Simulation summary

| crystal | symmetry | method | remark | enthalpy of formation [eV/atom] | expt. |
|---|---|---|---|---|---|
| Cd5STe4 | I-4m2 | DFT (PBEsol) | - | -0.41 | - |
| LaPd2Si | R-3m | TM | - | -0.81 | - |
| Cu2HgSiSe4 | I-42m | DFT (PBEsol) | - | -0.28 | - |
| Y2Co2RhSi | C2/m | HSE06 hybrid DFT | - | -0.45 | - |
| ZnAg | P-3m1 | HSE06 hybrid DFT | doubtful: it includes the strain energy of another functional's geometry | -0.02 | ZnAg (Pm-3m): formation enthalpy = -13 kJ/mol |
| Cs4KRb3Te4 | P-43m | DFT (PBEsol) | - | -1.00 | - |
| SrYSi | P4/nmm | MS-B86bl | doubtful: it includes the strain energy of another functional's geometry | -0.39 | - |
| GaInB3As5 | Cm | r2SCAN+SOC | doubtful: it includes the strain energy of another functional's geometry | -0.03 | - |
| YPt2Al3 | P6/mmm | DFT-LDA | - | -1.02 | - |
| Cd4Pb2Se3STe2 | C2 | optPBE-vdW | - | -0.46 | - |
| W2IrPt | P4/mmm | DFT (PBEsol) | - | -0.26 | - |
| Zn3In3As2PTe3 | Cm | WC | doubtful: it includes the strain energy of another functional's geometry | -0.28 | - |